First-principles data

crystal; space group; case; theory; remark; result; measured
PbZnSe2; P-6m2, hexagonal; pressure: 2 GPa; rev-vdW-DF2; -; "lattice parameter a 3.991 angstrom; c lattice constant 16.65 angstrom; density 6.226 g cm⁻³; mean nearest-neighbour (NN) spacing 2.548 angstrom; min. Pb–1NN distance 2.806 angstrom; maximum first-shell Pb–neighbour separation r_max 2.806 angstrom"; -
Ti2TaMo3; Cmmm; -1% biaxial strain in the (001) plane; EAM (force field); -; mean atomic volume 16 Å³ per atom; -
Ge2S3Se; -; two-dimensional crystal; PBE; -; calculated lowest direct band-gap energy E_dir 0.335 eV; -
SrCaCd4Sb4; C2/m, monoclinic; -; PBEsol; -; mean atomic volume 29 Å³ per atom; -
BiSbSeTe2; -; sheet; PBE; -; calculated lowest direct band-gap energy E_dir 1.043 eV; -
MnHg3; P4/mmm, tetragonal; -; PBE; -; "density 12.74 g cm⁻³; mean nearest-neighbour (NN) spacing 3.083 angstrom; lattice parameter a 4.518 angstrom; c lattice constant 4.195 angstrom; mean bond length between the Hg site and its 12 nearest neighbours 3.120 angstrom"; -
calcite-type cadmium carbonate; -; +3% (0001) biaxial strain; rVV10; -; "harmonic mean of the directional hole effective masses 1.729 m_e; energy relative to the unstrained structure 9.798 meV/atom; mean in-plane normal stress in the tension-positive convention 4.625 GPa"; -
LaYAl2O6; R32; -; LDA; -; calculated lowest direct band-gap energy E_dir 4.504 eV; -
InGaAlP3; P3m1, trigonal; shear strain of +2.4% between the [1-100] and [0001] directions; LDA; -; conduction-band effective mass 0.11 m_e; -
PtSn2S6; -; two-dimensional crystal; PBE; -; "mean nearest-neighbour (NN) spacing 2.481 angstrom; vertical distance between the top and bottom atoms 3.005 angstrom; lattice parameter a 3.659 angstrom; b lattice parameter 18.91 angstrom; mean bond length between the Pt site and its 6 nearest neighbours 2.412 angstrom"; -
zinc-blende FeN; F-43m; -; r2SCAN; -; "density of states within about 0.2 eV of the Fermi energy 0.548 states/eV per atom; mean Fermi velocity ⟨vF⟩ 4.082 10⁵ m/s"; -
KCuTiN2; P-4m2, tetragonal; +1% biaxial strain in (001), no Poisson relaxation; LDA; doubtful; mean in-plane normal stress in the tension-positive convention 2.920 GPa; -
ZnS; P63mc; -; PBEsol; -; conduction-band effective mass 0.17 m_e; ZnS (F-43m): electron mass 0.2 m_e (infrared cyclotron resonance in pulsed fields)
SnWO5; Pm, monoclinic; +1.6% (001) biaxial strain; PBE; doubtful; conduction-band effective mass 0.58 m_e; -
Tl2ClI; -; two-dimensional crystal, +6% in-plane biaxial strain; LDA; -; "energy relative to the unstrained structure 35.32 meV/atom; average in-plane stress (tensile positive) 1.572 N/m"; -
cubic Mn3Ga; Fm-3m; spins ferromagnetic; PBEsol; -; "density of states within about 0.4 eV of the Fermi energy 1.326 states/eV per atom; spin polarization P close to the Fermi level 15.28 %; maximum spin magnetic moment on a single atom 1.177 μB"; Mn3Ga (I4/mmm): ordered moment 2 μB (powder, for Mn, neutron diffraction)
Mg6CdZnO8; P2/m, monoclinic; +0.5% (010) biaxial strain; vdW-DF-C09; -; "energy relative to the unstrained structure 0.536 meV/atom; mean in-plane normal stress in the tension-positive convention 1.707 GPa"; -
HfSiC2; R3m, rhombohedral; [1-100] axis strained uniaxially by +1%; PET-OMat-S (machine-learned potential); -; mean atomic volume 13 Å³ per atom; -
Sc2TiAlO6; P4/mmm, tetragonal; -; PBE; -; ΔEf -2.8 eV atom⁻¹; -
Sn3SiC2; P3m1, trigonal; -1.2% (0001) biaxial strain; r2SCAN+rVV10; -; lattice strain Δd/d0 of the (0001) planes -0.044 %; -
antifluorite potassium telluride; -; +1% (110) biaxial strain; LDA; -; "energy relative to the unstrained structure 0.718 meV/atom; mean in-plane normal stress in the tension-positive convention 0.274 GPa"; -
VMnAl2B2; Amm2, orthorhombic; -; PBEsol; -; "density of states within about 0.2 eV of the Fermi energy 0.434 states/eV per atom; spin polarization P close to the Fermi level 31.64 %; maximum spin magnetic moment on a single atom 0.780 μB"; -
BaPbRu2O6; P4_2/mcm, tetragonal; -; PBE; -; mean atomic volume 13 Å³ per atom; -
InAlN2; Cm, monoclinic; -; PBEsol; -; "density 5.507 g cm⁻³; mean nearest-neighbour (NN) spacing 1.959 angstrom; lattice parameter a 12.13 angstrom; b lattice parameter 3.307 angstrom; c lattice constant 5.771 angstrom; cell angle beta (conventional cell) 117.7 deg"; -